1. SnSi7Ge8 in I-4m2, neutral H interstitial defect, 32 atoms/cell: r²SCAN (remark: doubtful) calculated largest energy gap near the Fermi level 0.484 eV
2. (001) titanium dioxide-II surface, slab thickness = 12.2 Å: r2SCAN+rVV10 E_vac − E_VBM 7.22 eV [measured: TiO2 (P42/mnm): ionisation energy = 7.36 eV (single crystal, (001) face, photoelectron spectroscopy)]
3. In2Ga4PSbAs4 in Pm: SevenNet-l3i5 (machine-learned potential) volume per atom 26.1 Å^3/atom
4. ZrHfO4 in I-4m2, (100) surface, 4.0 Å film: PBEsol (remark: doubtful: it includes the strain energy of another functional's geometry) specific surface energy 0.90 J/m2
5. Al2In2GaAs2Sb3 in Pm: PET-MAD-S 1.6 (machine-learned potential) E_form -0.31 eV per atom
6. PtS2 in P-3m1, sheet, 2 layers: r²SCAN average electron effective mass 0.38 m0
7. SnSi7 in P-43m: HSE03 calculated VBM–CBM gap 0.58 eV
8. palladium: revTPSS orientationally averaged unscreened plasma frequency 7.048 eV, orientation-averaged ρλ product 4.415 10⁻¹⁶ Ω m² [measured: plasma energy = 6.5 eV (crystalline, Drude fit)]
9. Ca3BAsO3 in P63/mmc, neutral Ca vacancy (6-fold site), 48-atom cell: PBE avg. 1NN radial relaxation around the defect (+ outward, − inward) 0.127 Å, maximum host-atom displacement 0.220 Å
10. SiGe in Cm, (010) surface, 3.9 Å film, hydrogen-capped: PBE0@PBE electron affinity χ 2.29 eV
11. lithium fluoride, neutral vacancy on the F sublattice, 54 atoms/cell: PBEsol total spin moment ms of the cell 1 μ_B, largest on-site spin moment 0.135 μ_B
12. (100) SnSi3 surface in C2/m, slab thickness 13.2 Å, H-passivated: PBEsol electron affinity χ 3.85 eV
13. (100) lithium calcium silicate surface in I-42m, slab thickness = 10.1 Å: PBEsol specific surface energy 1.04 J/m2
14. BiSbTe3, neutral Te-on-Bi antisite in a sheet, 20-atom supercell, referenced to the pure elements: PBE+D3(BJ) (remark: doubtful: it includes the strain energy of another functional's geometry) energy of formation 1.21 eV
15. CoNiCu2 in I-4m2, (100) surface, 3.5 Å film: PBEsol average nearest-neighbor distance 2.358 Å, slab thickness between the outermost nuclei 2.171 Å, shortest interatomic distance 2.291 Å
16. In3AlGa2As3Sb3 in P31m: PET-OMat-S (machine-learned potential) E_form -0.13 eV per atom